Computed values

formula & space group & method & calculated E$_g$ (direct) [eV] & measured \\
\hline
zirconium titanate & P4/mmm, tetragonal & DFT (PBE) & 1.493 & ZrTiO4 (alloy, Pbcn): band gap 3.65 eV (diffuse reflectance at room temperature) \\
SnGe2Si3N8 & Pm & DFT (PBEsol) & 2.554 & - \\